Simulation summary

1. Y2AgAuS4 in Pm: r2SCAN meta-GGA volume 23.5 Å³ per atom
2. zinc telluride in P6422: optB86b-vdW volume 26.0 Å³ per atom; vs experimental value: ZnTe (F-43m): volume = 28.22 Å³/atom (diffraction)
3. Ca3TaN3 in Cmcm: DFT (PBEsol) lowest optical phonon at the zone centre (negative if imaginary) 36.93 cm⁻¹
4. Ti2RuMoN4 in P-6m2: HSE06 hybrid DFT (remark: doubtful: it includes the strain energy of another functional's geometry) formation energy -0.65 eV per atom
5. Ba2TaSnO6 in P4/mmm, uniaxial [110] strain of -0.75%: HSE06 hybrid DFT lowest optical phonon at the zone centre (negative if imaginary) 77.13 cm⁻¹
6. Mg3PbSe4 in Pmmm: r2SCAN meta-GGA hole mass (harmonic mean over directions) 0.286 m_e
7. Y2SeH4 in R-3m: DFT (PBEsol) (remark: doubtful) static dielectric constant 16.9
8. HfTiAg4Al2 in P-6m2: r2SCAN+SOC density of states within about 0.2 eV of the Fermi level 0.472 states/eV per atom
9. Sc2AlTl in Fm-3m: MS2 formation energy -0.36 eV per atom
10. MnIn in P4/mmm: PBEsol+DMFT largest lasting moment of a d shell in the paramagnet 3.539 μB, largest instantaneous moment of a d shell 3.677 μB
11. CF5NS2 in P-1: r2SCAN+D3(BJ) (remark: without LO-TO splitting) highest zone-center phonon 1975 cm⁻¹
12. AlBN2 in P3m1, under biaxial strain of +1% in the (0001) plane: r2SCAN meta-GGA energy relative to the unstrained cell 2.656 meV/atom, mean in-plane stress, positive in tension 5.560 GPa
13. W4SeS3Te4 in Pm: HSE06 hybrid DFT computed band gap 0.84 eV
14. NbRu2CN2 in Amm2: optB86b-vdW computed band gap 0.00 eV
15. Heusler TiCo2Al in Fm-3m: HSE06 hybrid DFT (remark: doubtful) density of states within about 0.2 eV of the Fermi level 0.198 states/eV per atom, spin polarisation near the Fermi level 99.16 %, largest spin moment on one atom 1.083 μB; vs experimental value: ordered moment = 0.35 μB (for Co)
16. MgBePH in P3m1: DFT-LDA volume 11.4 Å³ per atom